According to PBE, the (11-20) surface of Ga4P2AsSb [R3m] (10.2 Å film) has an ionization energy of 4.84 eV. At the PBE+D3(BJ) level, the (11$\bar{2}$0) surface of Mg$_{2}$Cl$_{3}$Br [P$\bar{6}$m2, hexagonal] (8.6-Å-thick slab) shows an ionization energy of 6.63 eV. According to PW91, the (111) surface of cubic K2PtBr6 [Fm-3m] (11.5 Å film) has an ionization energy of 6.25 eV. According to PBE, the (11$\bar{2}$0) surface of GaIn$_{2}$SbAs$_{2}$ [P3m1, trigonal] (8.8-Å-thick slab) has an ionization energy of 4.79 eV. According to HSE06, a 2D form of Hf$_{2}$S$_{3}$Se has an ionization energy of 6.61 eV. At the LDA level, a 2D form of ε-molybdic oxide (thickness 1 layer) shows an ionization energy of 8.42 eV. Measurements on MoO3 (Pnma) find an ionisation energy of 9.5 eV. According to PBEsol, the (11$\bar{2}$0) surface of AlInPAs [R3m, rhombohedral] (8.2-Å-thick slab) has an ionization energy of 5.34 eV. According to rSCAN, the (11-20) surface of SiGe [R-3m] (7.9 Å film, hydrogen-capped) has an ionization energy of 4.79 eV. At the HSE06@PBE level, the (110) surface of chalcopyrite lithium selenogallate (6.2-Å-thick slab) shows an ionization energy of 6.53 eV. According to HSE06, the (100) surface of tetragonal strontium titanium oxide [I4/mcm, tetragonal] (5.6-Å-thick slab) has an ionization energy of 6.44 eV. When SrTiO3 (cubic perovskite, Pm-3m) is measured, the ionisation energy is 7.5 eV ((001) face, photoelectron spectroscopy). According to LDA, a 2D form of MoTe$_{2}$ (molybdenum ditelluride) has an ionization energy of 5.15 eV. According to TPSS, the (111) surface of antifluorite dipotassium sulfide (8.5-Å-thick slab) has an ionization energy of 3.16 eV. At the PW91 level, the (11-20) surface of InGaN2 [R3m] (10.2 Å film) shows an ionization energy of 5.20 eV. At the HSE06@PBE level, a 2D form of Ga$_{6}$Te$_{2}$SeS$_{3}$ (remark: doubtful) shows an ionization energy of 6.22 eV. According to r2SCAN, the (10$\bar{1}$0) surface of CdPbTe$_{2}$ [R$\bar{3}$m, rhombohedral] (5.2-Å-thick slab) has an ionization energy of 4.82 eV. According to PBE+D3(BJ), the (11$\bar{2}$0) surface of Ga$_{2}$NAs [P3m1, trigonal] (7.3-Å-thick slab) has an ionization energy of 4.92 eV.